DFT results

cementite (Fe3C) in Pnma by GGA-PBEsol => cell volume per atom 9.0 Å³/atom [expt.: volume 9.68 Å³/atom (200 K, diffraction)]
GaTlTe2 in I4/mcm, #140 by BEEF-vdW => cell volume per atom 33.7 Å³/atom [expt.: volume 30.48 Å³/atom (diffraction)]